First-principles data

| compound | space group | case | functional | result | experiment |
|---|---|---|---|---|---|
| ZnCdSSe | Pm | - | PBE | calculated electronic band gap 0.83 eV | Cd0.5Zn0.5S0.5Se0.5 (wurtzite, P63mc): band gap = 2.43 eV (film, 300 K, optical transmission) |
| silicon(IV) oxide (SiO2) | - | film, in (001) orientation,, about 9 Å thick | rev-vdW-DF2 | ionisation energy 8.29 eV | - |